r2SCAN+D4 run on orthorhombic Cs2CdSn3Se8 (P2_12_12_1) finished: formation energy = -0.78 eV/atom
BLYP run on orthorhombic Be2(BO3)(OH) (Pbca) finished: electronic permittivity = 2.55
vdW-DF3-opt2 run on CdSiP2 chalcopyrite finished: bulk modulus = 79 GPa; vs experiment: bulk modulus = 97 GPa (chalcopyrite)
BLYP run on trigonal EuZn2P2 (P-3m1) finished: theoretical band gap = 0.00 eV
SCAN run on orthorhombic KCN (Pmmn) finished: formation energy = -0.38 eV/atom; vs experiment: KCN (Fm-3m): formation enthalpy = -113 kJ/mol (298 K)
DFT-r2SCAN run on orthorhombic MnSO4 (Cmcm) (remark: in its own antiferromagnetic order) finished: net magnetic moment = 0.00 μB/atom
BEEF-vdW run on InSb finished: longitudinal speed of sound = 3.33 km/s, transverse speed of sound = 1.87 km/s, Debye temperature = 183 K; vs experiment: longitudinal speed of sound = 3.4 km/s, transverse speed of sound = 1.91 km/s (293 K), Debye temperature = 207 K
SCAN run on tetragonal OsO2 (P4_2/mnm) finished: spin moment of Os = 0.41 μB
PET-MAD (a learned potential that was trained on r2SCAN), at its own relaxed structure and not DFT's run on hexagonal Ti5Ge3 (P6_3/mcm) finished: formation energy = -0.76 eV/atom; vs experiment: formation enthalpy = -558 kJ/mol (give or take 0.052, by the third law with an estimated entropy, at 298 K, by Knudsen effusion mass spectrometry)
revTPSS run on trigonal FeI2 (P-3m1) (remark: in its own antiferromagnetic order) finished: net magnetic moment = 0.00 μB/atom
DFT-PBEsol run on cubic Laves phase HfZn2 finished: longitudinal speed of sound = 4.43 km/s, transverse speed of sound = 2.46 km/s, Debye temperature = 325 K; vs experiment: Debye temperature = 289 K (cubic Laves phase, MgCu2 type, polycrystal, calorimetric, at 0 K, zero field)
DFT-r2SCAN run on AsI3 (R-3) finished: volume = 42.1 Å³/atom; vs experiment: volume = 40.19 Å³/atom (diffraction)
r2SCAN+D3 run on eulytine-type Bi4Ge3O12 finished: static dielectric constant = 15.6; vs experiment: static permittivity = 16.4 (single crystal, dielectric measurement versus frequency)
DFT-r2SCAN run on full-Heusler Ru2TiSi finished: volume = 13.3 Å³/atom
OFR2 run on orthorhombic WTe2 (Pmn2_1) finished: spin moment of W = 0.00 μB
HSEsol run on Ba3Zr2S7 (P42/mnm) finished: volume = 26.0 Å³/atom; vs experiment: volume = 26.32 Å³/atom (153 K, diffraction)